Simulation summary

compound, symmetry, functional, atomic volume [A^3/atom], experiment
Pd7P3, R-3, DFT-r2SCAN, 14.8, Pd7P3 (R3): volume 14.60 Å³/atom (diffraction)
KNaSe3, Cmc2_1, r2SCAN+rVV10, 27.1, -
Na4GeSe4·14H2O, C2, r2SCAN+rVV10, 10.4, volume 10.98 Å³/atom (diffraction)
LiTlRhF6, Cmm2, DFT-r2SCAN, 14.2, -
Nb4Mo3Ir, Pmmm, DFT-r2SCAN, 16.5, -
C17H13FN2OS, P-1, r2SCAN+rVV10, 9.6, -
Ti2Ni2Sn, P42/mnm, DFT-r2SCAN, 14.7, -
Pt2PdIn, P4/mmm, DFT-r2SCAN, 16.1, -
Mg3Ni2Ga9, Immm, DFT-r2SCAN, 16.1, -
La8RhAl2, Immm, DFT-r2SCAN, 30.0, -
CaCrNiP2, I-4m2, DFT-r2SCAN, 16.3, -
Cs2PbMgBr6, Fm-3m, r2SCAN+rVV10, 35.2, -
Y3FeC3, Cmcm, DFT-r2SCAN, 15.9, -
BaNi4Ga2, P4_2/mnm, DFT-r2SCAN, 15.8, -
Na3Ca2TeO6, C2/m, DFT-r2SCAN, 13.3, -
Zn2Ga2Bi, I4/mmm, DFT-r2SCAN, 19.5, -